Simulation summary

Task: estimate the r²SCAN result for TaVMo₂P₄ (tantalum vanadium molybdenum phosphide) (space group #25).
Answer: volume 14.5 A^3/atom

Task: estimate the LDA result for rock-salt GeS (space group Fm-3m).
Answer: volume 18.5 A^3/atom
Experiment gives GeS (Pnma) a volume of 20.48 Å³/atom (diffraction).

Task: estimate the MACE-MPA-0 (machine-learned potential) result for intermetallic Sn₃Bi₂ (space group #224).
Answer: volume 39.6 A^3/atom

Q: What does PET-OMat-S (machine-learned potential) give for β-brass (CuZn) (space group #221)?
A: The volume is 13.0 A^3/atom.
In the lab, it shows a volume of 12.77 Å³/atom (diffraction).

Q: What does PBEsol give for HgZn₃Te₄ (mercury zinc telluride) (space group #156) (+3% biaxial strain in the (11-20) plane)?
A: The volume is 30.6 A^3/atom.

Q: What does PBE give for GeSi3 (space group P2/m) (+1% uniaxial strain along [100])?
A: The volume is 21.4 A^3/atom.

Q: What does PBEsol give for intermetallic TaWCo₆ (space group #187) (-1.2% uniaxial strain along [11-20])?
A: The volume is 11.3 A^3/atom.

Q: What does PBEsol give for Ga₅P₄As (space group #160) (at 1 GPa)?
A: The volume is 20.4 A^3/atom.

Task: estimate the PET-OMat-S (machine-learned potential) result for intermetallic AgInBi (space group #44) (-2% uniaxial strain along [010]).
Answer: volume 25.5 A^3/atom

Q: What does PBE give for L12 scandium trialuminide?
A: The volume is 17.3 A^3/atom.

Task: estimate the MACE-MPA-0 (machine-learned potential) result for NaBiO₂ (sodium bismuth oxide) (space group #166).
Answer: volume 15.7 A^3/atom
In experiments on NaBiO2 (C2/c), the volume is 15.60 Å³/atom (diffraction).

Q: What does PET-OMAD-S (machine-learned potential) give for GaAlAs₂ (gallium aluminum arsenide) (space group #9)?
A: The volume is 22.8 A^3/atom.

Task: estimate the rigid-ion Morse (force field) result for BaSrZr₂O₆ (barium strontium zirconium oxide) (space group #123) (-2% biaxial strain in the (001) plane).
Answer: volume 14.1 A^3/atom

Task: estimate the revPBE result for ScInN2 (space group R-3m).
Answer: volume 12.6 A^3/atom

Q: What does vdW-DF2 give for HfSeS (space group #156)?
A: The volume is 26.4 A^3/atom.

Task: estimate the LDA result for ZnHgTe2 (space group P-4m2) (+1% biaxial strain in the (001) plane).
Answer: volume 30.9 A^3/atom